Simulation summary

| Crystal | Space group | Case | observed | Theory | Remark | Computed smallest direct gap [eV] |
|---|---|---|---|---|---|---|
| orthorhombic CsPbF2I | Pmmm | - | - | HSE06@PBE | - | 3.907 |
| monoclinic Mg5ZnSe6 | C2/m | - | - | HSE06@PBE | - | 2.210 |
| trigonal LaYSe3 | P3m1 | - | - | SCAN | - | 2.053 |
| NaInCl4 | R-3m | - | - | DFT (LDA) | - | 2.217 |
| HfZrO4 | I-4m2 | - | - | GW (G0W0@PBE) | - | 6.148 |
| hexagonal BeSc2P2S | P-6m2 | - | - | GW (G0W0@PBE) | - | 1.976 |
| rhombohedral BaTiO3 | R3m | at 4 gigapascals | BaTiO3 (P4mm) at ambient pressure: smallest direct gap = 3.05 eV (298 K, optical absorption) | GW (G0W0@PBE) | - | 4.321 |
| cubic LaAlO3 | Pm-3m | (001) in-plane biaxial strain of -2.25%, no out-of-plane cell relaxation | unstrained LaAlO3 (perovskite, R-3c): band gap = 5.6 eV | HSE06@PBE | - | 5.175 |
| TiGeO4 | Cmmm | on the lattice of SnGeO4 | - | DFT (PBE) | - | 0.814 |
| wurtzite AlN | P63mc | under uniaxial strain of +2% in the [11-20] direction, other dimensions fixed | unstrained AlN (wurtzite, P63mc): band gap = 6.2 eV (300 K, direct) | HSE06@PBE | - | 5.147 |
| hexagonal Y2NF2Br | P-6m2 | - | - | HSE06@PBE | - | 4.092 |
| tetragonal ordered Hf0.5Ti0.5O2 | I-4m2 | +0.8% biaxial strain parallel to (001) | - | HSEsol | - | 3.991 |
| Hf2ZrGeO8 | R3m | - | - | DFT (PBE) | - | 2.264 |
| half-Heusler NbFeSb | - | +1.5% [001] uniaxial strain | - | WC | - | 1.162 |
| rhombohedral ordered Cs0.5Rb0.5F | R-3m | - | - | RPBE | - | 5.452 |
| corundum-type In2O3 | R-3c | - | In2O3 (Ia-3): band gap = 2.6 eV | DFT (r2SCAN) | - | 1.836 |
| tetragonal ordered ZnSe0.5Te0.5 | P-4m2 | - | ZnSe0.5Te0.5 (alloy, F-43m): band gap = 2.3 eV | PBE0 | - | 2.644 |
| GeSe2 | - | sheet, +1.6% biaxial strain in its plane | - | DFT (PBEsol) | doubtful: the gap is so narrow that the bands may be crossed or inverted | 0.449 |
| rhombohedral ordered LiCd0.5Zn0.5F3 | R3 | -1.5% biaxial strain parallel to (11-20) | - | HSE06@PBE | - | 6.314 |
| monoclinic ordered AlTe0.5Se0.25S0.25 | Pm | - | - | DFT (LDA) | - | 0.895 |
| rhombohedral Li2NbBiO6 | R3 | +2.4% biaxial strain parallel to (0001) | - | DFT (PBEsol) | doubtful: the gap is so narrow that the bands may be crossed or inverted | 0.132 |
| trigonal ordered In0.75Al0.25P0.75As0.25 | P3m1 | -0.75% [0001] uniaxial strain | - | hybrid DFT (HSE06) | - | 1.486 |
| monoclinic ordered Hf0.25Zr0.5Ti0.25O2 | Pm | - | - | HSE03 | - | 4.885 |
| trigonal GeBiSb3Se7 | P3m1 | - | - | hybrid DFT (HSE06) | doubtful: the step to a band edge, which was taken from another method's bands, may not hold here | 0.291 |
| tetragonal Li2ClF | P4/mmm | - | - | GW (G0W0@PBE) | - | 9.732 |
| tetragonal ordered Ge0.5Sn0.5O | P4mm | - | - | HSE06@PBE | - | 2.603 |
| hexagonal LiI | - | - | LiI (P63mc): optical gap = 6.12 eV (film, exciton spectrum) | rSCAN | - | 4.949 |
| β-MoSi2 | - | - | - | hybrid DFT (HSE06) | - | 1.104 |
| ScAl2N3 | P63mc | +3.38% shear strain between [1-100] and [11-20] | - | HSEsol | - | 4.485 |
| monoclinic ordered MoS0.5SeTe0.5 | Pm | under uniaxial strain of -3% in the [010] direction, other dimensions fixed | - | HSE06@PBE | - | 1.323 |
| rocksalt CsCl | Fm-3m | - | CsCl (Pm-3m): band gap = 8.3 eV | LAK | - | 5.300 |
| cubic Cu2S | Pn-3m | - | Cu2S (γ): smallest direct gap = 1.7 eV (film, 300 K, transmission and reflection) | GW (G0W0@PBE) | - | 1.693 |